At the PET-OMat-S (machine-learned potential) level, a neutral Ag vacancy defect (14-fold site) in Ag3Sc3Mg2 [C2/m] (pure-element reservoirs, 32-atom supercell) shows a defect formation energy of 1.3 eV.

According to MS-PBEl, Ba4ZnO [Cmcm] (remark: doubtful: it includes the strain energy of another functional's geometry) has an energy of formation of -0.9 eV per atom.

At the DFT-r2SCAN level, Sr3CoC3P2N [Pm] shows an energy of mixing from Sr3CoC3N3 and Sr3CoC3P3 in the P63/m structure of 10.23 meV/atom.

At the HISS level, the (110) surface plane of Ru3Ti2Sc [P4/mmm] (film thickness 8.7 Å) shows a work function of 4.3 eV.

According to DFT-r2SCAN, a Br-for-Se substitution (next to 1 Mo and 2 Re) in a sheet of ReMoTaSe6 (1/18 substitution) (remark: doubtful) has an ionization potential of 4.5 eV.

According to HSE12s, the (100) surface of FeCoPt [I4mm] (5.3 Å film) has a work function of 4.5 eV.

According to DFT-r2SCAN, the (001) surface of TlI3 [Pnma] (19.1 Å film) has an electron affinity of 4.5 eV.

At the v2-sregTM level, a neutral Ti vacancy defect in Cu4AgTi [F-43m] (periodic cell with 24 atoms) shows a density of states within about 0.4 eV of the Fermi level of 0.607 states/eV per atom.

According to DFT (LDA), the (11-20) surface plane of HgK2Cs2Sb2 [R-3m] (film thickness 12.2 Å) has an electron affinity of 1.8 eV.

At the DFT-r2SCAN level, the (110) surface plane of PdZrSc2 [P4/mmm] (film thickness 7.0 Å) shows a density of states within about 0.2 eV of the Fermi level of 1.190 states/eV per atom.

According to BLYP, Hg6TeSSe4 [Cm] has an energy of mixing from Hg3SSe2 and Hg3TeSe2 in the Cmc21 structure of 4.469 meV/atom.

Experimentally, GaTe (C2/m) has a volume of 29.94 Å³/atom (diffraction). At the DFT-r2SCAN level, rocksalt GaTe shows a volume of 25 Å³ per atom.

According to PET-OMAD-S (machine-learned potential), a neutral Pt vacancy defect (6-fold site) in Sn2Pt7Ba3 [C2/m] (pure-element reservoirs, 36-atom supercell) has a defect formation energy of 1.9 eV.

As measured, In0.5Al0.5P (alloy, F-43m) has a smallest direct gap of 2.61 eV (film, 6e+17 carriers per cm³, p-type cladding layer in laser structure, photoreflectance). According to DFT-PBEsol, a Zn-for-In substitution in ordered In0.5Al0.5P [I-42d] (1/8 substitution) has a computed widest gap near the Fermi level of 1.593 eV and a computed gap between filled and empty levels of 0.000 eV.

According to mBEEF, a sheet of MoSnSe4 [Cm] (1L) has a work function of 5.7 eV.

According to DFT-PBEsol, the (010) surface plane of CoRu2Sc3 [Cmmm] (film thickness 6.6 Å) has a surface energy of 2.2 J/m².